Simulation summary

## alpha-GaN, (101̄0)-plane biaxial strain: +1%
AM05 results
theoretical lowest direct band-gap energy E_dir: 1.796 eV
expt.: unstrained GaN (P63mc): band gap = 3.3 eV (0 K, direct)

## MnCu₅ [Cmmm, orthorhombic]
AM05 results
remark: doubtful: it includes the strain energy of another functional's geometry
E_form: 0.1 eV/atom

## ErZrTi₂P₂ [I4mm, tetragonal]
GGA-PBEsol results
E_form: -1.2 eV/atom

## Ge₂SSe [I4₁/amd, tetragonal]
HSE results
E_form: -0.1 eV/atom

## MgZn₄O₅ [I4/mmm, tetragonal], (100)-plane biaxial strain: +0.75%
GW (G0W0 from r2SCAN) results
theoretical E_gap: 3.1 eV
expt.: Zn0.8Mg0.2O (alloy, wurtzite, P63mc): optical gap = 3.75 eV (film, 300 K, nominal composition, Mg fraction 0.1725 by EDX, Tauc plot of absorption)

## Ti₂TaMo₃ [Cmmm, orthorhombic], under uniaxial strain of -1% in the [100] direction
HSE results
DOS within ~0.2 eV of EF: 1.195 states/eV per atom

## Nb₆Mn₄AgPd [I4/mmm, tetragonal]
HSE results
mean atomic volume: 15 Å^3/atom

## NbAu₂ [P6/mmm, hexagonal], pressurized to 12 GPa
HSE results
theoretical E_gap: 0.0 eV

## Al₂B₂P₃As [P3m1, trigonal], applied [0001]–[112̄0] shear of +4.5%
HISS results
theoretical E_gap: 1.0 eV

## Al₅P₃NSb [R3m, rhombohedral]
PET-OMat-S (machine-learned potential) results
modulus of rigidity (Hill average): 29.46 GPa
VRH-averaged elastic modulus E: 78.27 GPa
single-crystal elastic constant C11: 104.7 GPa
single-crystal elastic constant C12: 65.21 GPa
single-crystal elastic constant C13: 45.05 GPa
single-crystal elastic constant C33: 170.2 GPa

## MgSc₃C [Pm3̄m, cubic]
GGA-PBEsol results
E_form: -0.3 eV/atom

## Rb₂CdZnP₂ [P6̄m2, hexagonal]
PBEsol0 results
theoretical E_gap: 1.6 eV

## La₁₀CuAu [I4/mmm, tetragonal]
AM05 results
DOS within ~0.4 eV of EF: 1.340 states/eV per atom
E_mix (ref. La₅Au and La₅Cu, both P4/mmm): 3.387 meV per atom

## In₂S₂Te [I4₁md, tetragonal]
AK13 results
average electronic part of the relative permittivity: 4.523
polarization-averaged long-wavelength refractive index: 2.127

## B4P2AsSb [P-4m2]
HSE results
theoretical lowest direct band-gap energy E_dir: 1.544 eV

## CaMg₅P₄ [P3̄m1, trigonal]
GGA-PBEsol results
remark: without LO-TO splitting
ω_max(Γ): 343 cm⁻¹

## CdGaAsSe [R3m, rhombohedral]
r²SCAN results
ρ_calc: 5.471 g/cc
average nearest-neighbor distance: 2.503 Å
cell length a: 4.116 Å
c lattice constant: 20.85 Å
mean distance d_avg of the 4 nearest atoms from the Ga site: 2.481 Å

## Cs2KNaOI2 [Immm], -2.4% biaxial strain in the (001) plane
r²SCAN results
remark: without LO-TO splitting
ω_max(Γ): 271 cm⁻¹

## double perovskite Sr2AlTaO6 [Fm-3m], +2.4% uniaxial strain along [001]
HSE results
mean atomic volume: 12 Å^3/atom

## K₂CdGeTe₄ [I4̄, tetragonal]
SevenNet-0+D3(BJ) (machine-learned potential) results
remark: doubtful: it relaxed to a cell whose proportions differ from the given one's by over 8%
E_form: -0.6 eV/atom

## NaLiAgBi [F-43m]
PET-MAD-S 1.6 (machine-learned potential) results
E_form: -0.4 eV/atom

## MgHg4STe4 [Imm2], -1% uniaxial strain along [001]
r²SCAN results
remark: without LO-TO splitting
ω_max(Γ): 307 cm⁻¹

## perovskite LaScO₃, (001)-plane biaxial strain: +1.6%
HSE results
mean atomic volume: 14 Å^3/atom
expt.: unstrained LaScO3 (Pnma): volume = 13.31 Å³/atom (diffraction)

## ScNiCu [Cmcm]
GGA-PBEsol results
polycrystalline longitudinal elastic wave velocity vl: 5.364 km s⁻¹
polycrystalline transverse sound velocity: 2.587 km s⁻¹
θD from the mean sound velocity: 357.2 K

## CaP₂ [P2₁/m, monoclinic]
r²SCAN results
mean atomic volume: 20 Å^3/atom

## FeRuRhGe [F4̄3m, cubic]
DFT-LDA results
mean atomic volume: 13 Å^3/atom

## HfIrCu [Cmcm, orthorhombic], (010)-plane biaxial strain: -1.6%
AM05 results
mean atomic volume: 15 Å^3/atom

## Ga₃P₂As [I4̄m2, tetragonal], (001)-plane biaxial strain: -2%
r²SCAN results
mean atomic volume: 21 Å^3/atom

## Ti2BC [Amm2]
HSE results
mean atomic volume: 10 Å^3/atom

## alpha-Bi₂SeO₅, under uniaxial strain of -0.8% in the [001] direction
HSE06+D3(BJ) results
theoretical E_gap: 4.1 eV

## NaHSe [R3̄m, rhombohedral]
GGA-PBEsol results
modulus of rigidity (Hill average): 8.54 GPa
VRH-averaged elastic modulus E: 22.54 GPa
single-crystal elastic constant C11: 33.20 GPa
single-crystal elastic constant C12: 20.89 GPa
single-crystal elastic constant C13: 11.36 GPa

## LiO [P4₂/mmc, tetragonal]
SCAN+rVV10 results
DOS within ~0.2 eV of EF: 0.100 states/eV per atom